Q: What does MEAM (force field) give for Cu3Au-type MnNi3 ((001) in-plane biaxial strain of -1.5%)?
A: The cell volume per atom is 11.2 Å³/atom.
In experiments on unstrained MnNi3 (Pm-3m), the volume is 11.60 Å³/atom (diffraction).

Q: What does PET-MAD-S 1.6 (machine-learned potential) give for InSc2F9 (space group Cmmm)?
A: The cell volume per atom is 16.8 Å³/atom.

Task: estimate the PBEsol result for iron (Fe) (space group Fm-3m).
Answer: cell volume per atom 10.1 Å³/atom
In the lab, it shows a volume of 11.58 Å³/atom (diffraction).

Q: What does SevenNet-0 (machine-learned potential) give for TiWRh3Co3 (space group P-4m2)?
A: The cell volume per atom is 13.2 Å³/atom.

Q: What does PBE give for Ag2CuAl (space group Pmm2)?
A: The cell volume per atom is 15.7 Å³/atom.

Task: estimate the PBEsol result for ordered Sn0.5Si0.5O2 (space group I-4) ((110) in-plane biaxial strain of +1%).
Answer: cell volume per atom 18.1 Å³/atom

Q: What does CHGNet 0.3.0 (machine-learned potential) give for HfZr2SnO8 (space group Amm2) ((010) in-plane biaxial strain of -0.5%)?
A: The cell volume per atom is 11.6 Å³/atom.

Task: estimate the SevenNet-0 (machine-learned potential) result for B1 cesium fluoride (at a pressure of 2 GPa).
Answer: cell volume per atom 26.2 Å³/atom
Measurements on CsF (Fm-3m) at ambient pressure find a volume of 27.11 Å³/atom (diffraction).

Q: What does PET-MAD-S 1.6 (machine-learned potential) give for PbSiCSn (space group Cm) (at a pressure of 1 GPa)?
A: The cell volume per atom is 20.8 Å³/atom.

Q: What does PBEsol give for WSiC2 (space group P3m1)?
A: The cell volume per atom is 11.5 Å³/atom.

Q: What does PET-OMAD-S (machine-learned potential) give for RhAg3Sn4 (space group P2/m)?
A: The cell volume per atom is 21.4 Å³/atom.

Q: What does PET-OMat-S (machine-learned potential) give for ZnTiSn (space group P6_3/mmc)?
A: The cell volume per atom is 18.1 Å³/atom.